DFT results

* TiHfCN (space group P4/mmm, tetragonal): LAK volume 11.2 Å³/atom
* Y4Al4Ge3Si (space group Amm2), +3% biaxial strain in the (001) plane: DFT (r2SCAN) density of states within about 0.4 eV of the Fermi energy 0.289 states/eV per atom
* thortveitite-type indium pyrosilicate: PBE+D3 (remark: doubtful) hole effective mass (harmonic mean over directions) 2.124 m_0
* Ge2Y2Te5 (space group P-3m1, trigonal), -1.5% uniaxial strain along [1-100], other dimensions held: rev-vdW-DF2 hole effective mass (harmonic mean over directions) 0.445 m_0, strain-induced change in total energy 1.598 meV atom⁻¹, uniaxial tensile stress (negative in compression) -1.089 GPa
* alpha-cristobalite silicon dioxide, +1.5% biaxial strain in the (001) plane, other dimensions held: DFT (PBEsol) orientationally averaged electronic relative permittivity ε_r,∞ 2.218, orientationally averaged refractive index in the long-wavelength limit 1.489, birefringence n_∥ − n_⊥ relative to the optic axis -0.008 [expt.: unstrained SiO2 (P41212): electronic permittivity 2.2 (along c); unstrained SiO2 (α-cristobalite, P41212): refractive index 1.484 (at 589.2 nm), size of the birefringence 0.003 (at 589 nm, approximate value)]
* InGa (space group Pm-3m): PBEsol+SOC density of states within about 0.2 eV of the Fermi energy 0.437 states/eV per atom, mean carrier speed at the Fermi energy 14.24 10⁵ m/s
* NbVSi2 (space group Pmmm, orthorhombic): DFT (PBE) a-axis length 3.419 Å, unit-cell edge length b 3.797 Å, c 4.474 Å, crystallographic density D_x 5.719 g/cm³, mean distance to the closest neighbouring atom 2.555 Å
* Cu2GaInO4 (space group P-3m1): MACE-MPA-0 (machine-learned potential) enthalpy of formation -1.33 eV atom⁻¹
* iron digermanide (FeGe2) (space group Fmmm, orthorhombic), at 20 GPa: r2SCAN+rVV10 magnetic moment per atom 0.00 μB/atom
* CaSrSn2O6 (space group P4/mmm, tetragonal): DFT-LDA enthalpy of formation -2.47 eV atom⁻¹
* lanthanum yttriate (LaYO3) (space group P3m1, trigonal), -1% biaxial strain in the (10-10) plane: DFT (PBEsol) frequency of the lowest Γ-point optical mode (negative values denote imaginary frequencies) 121.3 1/cm
* boron monophosphide (BP), nanosheet: PBEsol+D3(BJ) EA 4.30 eV